r2SCAN0 predicts that sursassite (Mn2Al3Si3O14H3) has a bulk modulus of 151 GPa.

PBEsol gives TiCl4 in P21/c a lattice constant a of 10.131 Å, a lattice constant b of 6.773 Å, a lattice constant c of 10.142 Å and a cell angle β of 102.45 degrees.

BEEF-vdW gives Al2MnO4 spinel in Fd-3m a calculated least direct gap of 2.59 eV.

Experimentally, LuLa3Se6 (Pnnm) has a volume of 26.68 Å³/atom (193 K, diffraction). optB86b-vdW gives LuLa3Se6 in Pnnm a volume of 26.9 Å³ per atom.

In the lab, CuTlSe2 (I-42d) shows a volume of 24.81 Å³/atom (diffraction). revPBE+D3 gives CuTlSe2 in I-42d a volume of 25.3 Å³ per atom.

HSE06 predicts that PtSe2 in P-3m1 (remark: it relaxed far from the starting structure) has a calculated least direct gap of 1.78 eV.

r2SCANh predicts that calcite-type VBO3 in R-3c has a spin moment of V of 1.60 μB.

In the lab, Al2CuO4 (Fd-3m) shows a volume of 9.33 Å³/atom (diffraction). PBEsol predicts that Al2CuO4 in Fd-3m has a volume of 9.4 Å³ per atom.

Measurements on AgInSe2 (I-42d) find a band gap of 1.24 eV (chalcopyrite, direct). B3LYP predicts that chalcopyrite AgInSe2 in I-42d (on the r2SCAN+rVV10 structure) has a calculated least direct gap of 1.14 eV.

vdW-DF-cx predicts that NiPS3 in C2/m (remark: in its own antiferromagnetic order) has a net magnetic moment of 0.00 μB per atom.

Experimentally, Bi2Te3 (R-3m) has a formation enthalpy of -77.4 kJ/mol (298 K). LAK gives rhombohedral Bi2Te3 in R-3m a formation energy of -0.17 eV per atom.

Experimentally, HgTe (F-43m) has a bulk modulus of 43.7 GPa (single crystal, 290 K, from measured single-crystal stiffnesses). r2SCAN gives HgTe in F-43m a bulk modulus of 40 GPa.

rev-vdW-DF2 gives full-Heusler SnHfRu2 a formation energy of -0.61 eV per atom.

r2SCAN+D4 predicts that SrB6 in Pm-3m has a volume of 10.4 Å³ per atom.

RPBE gives paramelaconite (Cu4O3) a formation energy of -0.41 eV per atom.

When Sn3MgCs2Se8 (P212121) is measured, a = 7.905, b = 12.766, c = 18.474 Å (293 K, diffraction, on the paper's own axes). r2SCAN predicts that Sn3MgCs2Se8 in P212121 has a lattice constant a of 8.019 Å, a lattice constant b of 13.161 Å and a lattice constant c of 18.675 Å.

BLYP gives haydeeite (Cu3MgO6H6Cl2) a longitudinal speed of sound of 4.66 km/s, a transverse speed of sound of 2.61 km/s and a Debye temperature of 373 K.

vdW-DF-cx gives cubic Rb2TeBr6 a volume of 34.4 Å³ per atom.

Experiment gives Pd (Fm-3m) a = 3.89 Å (fcc). RPBE predicts that Pd in Fm-3m has a lattice constant a of 3.982 Å.

Measurements on FeF2 (P42/mnm) find a formation enthalpy of -711.3 kJ/mol (298 K). r2SCAN0 gives rutile-type FeF2 a formation energy of -2.90 eV per atom.

In experiments on Sb2Te3 (R-3m), the formation enthalpy is -59.05 kJ/mol, or -0.1224 eV/atom (powder, 298 K, EMF with glycerol electrolyte). r2SCAN+rVV10, corrected for spin-orbit coupling gives alpha-Sb2Te3 a formation energy of -0.12 eV per atom.

r2SCAN+U gives Fe2LuO4 in R-3m a formation energy of -2.41 eV per atom.

AM05 predicts that Cs2CO3 in P21/c has a calculated band gap of 3.30 eV.

CAM-B3LYP gives cubic Mo4GaS8 (r2SCAN-optimized structure) a calculated band gap of 3.68 eV.